formula & symmetry & case & functional & remark & volume [Å³/atom] & expt. \\
\hline
Li2HOCl & Pnma & - & PBEsol & - & 14.5 & - \\
orthorhombic Sb$_2$WO$_6$ & Aea2, no. 41 & +1% isotropic strain within the (010) plane & PET-OMat-S (machine-learned potential) & doubtful: it relaxed to a cell whose proportions differ from the given one's by over 8% & 14.6 & unstrained Sb2WO6 (P-1): volume = 14.04 Å³/atom (295 K, diffraction) \\
trigonal WAlN$_2$ & P3m1, no. 156 & - & PBEsol & - & 11.1 & - \\
RhSb3 & Im-3 & - & PBE & - & 25.7 & volume = 24.59 Å³/atom (diffraction) \\
rhombohedral TaSi$_4$C$_5$ & R3m, no. 160 & - & PBE & - & 11.3 & - \\
BeY2As2Te & P-6m2 & - & PBE & - & 29.8 & - \\
monoclinic SnSi$_4$Ge$_{11}$ & Pm, no. 6 & +2% isotropic strain within the (010) plane & r2SCAN & - & 23.5 & - \\
Bi2RuAlO6 & R-3 & - & PBEsol & - & 11.5 & - \\